Simulation summary

| Formula | Symmetry | Functional | r2SCAN electronic dielectric constant | lab value |
|---|---|---|---|---|
| LiAsP₂O₇ | P1 | r²SCAN | 3.08 | - |
| La₂BePdO₆ | R3̄ | r²SCAN | 6.61 | - |
| CaHSeI | Ima2 | r²SCAN | 3.61 | - |
| CdSnTeO₆ | P312 | r²SCAN | 3.84 | - |
| Tl₂Hg₃Se₄ | C2/c | r²SCAN | 9.99 | - |
| AgScSe₂ | P3̄m1 | r²SCAN | 10.47 | - |
| La₃SbO₇ | Cmcm | r²SCAN | 4.18 | - |
| BaCa(CO3)2 | R-3 | r²SCAN | 2.64 | - |
| K₂PdP₂ | Cmcm | r²SCAN | 6.85 | - |
| Cs₃BiO₃ | P2₁3 | r²SCAN | 3.38 | - |
| SrHgO2 | R-3m | r²SCAN | 3.57 | - |
| bismuth telluride iodide (BiTeI) | P3m1 | r²SCAN | 12.18 | electronic permittivity 19 (in the basal plane) |